Calculated properties

DFT-r2SCAN gives RuRh (C2/m, No. 12) a bulk modulus K of 309 GPa.

DFT-r2SCAN gives Zr5CN4 (Cmcm) a mass density of 7.09 g/cc, a decomposition energy (negative if stable) of 25 meV per atom, an atomization energy per atom of 7.27 eV/atom and an electronic density of states at the Fermi level N(E$_F$) of 0.25 per eV per atom.

DFT-r2SCAN predicts that the (100) surface of Fe2O3 (C2/m) has a r²SCAN adsorption energy of H$_2$O of -0.57 eV.

r2SCAN+U+rVV10 gives PdV$_2$O$_6$ (P$\bar{1}$, No. 2) a volume of 13.8 A^3/atom.

DFT-HSE06 predicts that Sn$_2$O$_3$ (R$\bar{3}$, No. 148) has a calculated direct band gap of 3.51 eV.

revTPSS predicts that YGa$_2$ (P6/mmm, No. 191) has a volume of 20.3 A^3/atom. In experiments on YGa2 (P6/mmm), the volume is 21.10 Å³/atom (diffraction).

DFT-r2SCAN predicts that Be$_8$Hg$_2$Po$_7$Te$_3$ (P1, No. 1) (remark: with spin-orbit coupling) has a decomposition energy (negative if stable) of 41 meV per atom.

DFT-r2SCAN gives a Zn$_4$Ti$_3$Ge$_3$O$_{16}$(11$\bar{2}$3) slab (R32, No. 155) a γ$_{surf}$ of 1.18 J m-2.

r2SCAN+rVV10 predicts that CaLu$_2$ZrTe$_6$ (C2/m, No. 12) has a formation energy per atom of -1.44 eV/atom.

DFT-r2SCAN predicts that Hf$_3$Zn$_3$N (Fd$\bar{3}$m, No. 227) has a formation energy per atom of -0.80 eV/atom.

DFT-r2SCAN predicts that Cs$_{11}$Sb$_3$O$_{13}$ (Pm, No. 6) has a shear modulus of elasticity of 6 GPa and an elastic modulus of 15 GPa.

DFT-r2SCAN gives Gd$_8$IrTa$_7$O$_{32}$ (C2, No. 5) (remark: the magnetic order is undecided) a largest local moment of 6.87 Bohr magnetons, a J$_s$ of 0.50 T and a min(E$_{non}$-FM) − E$_{FM}$ of -4 meV per magnetic atom.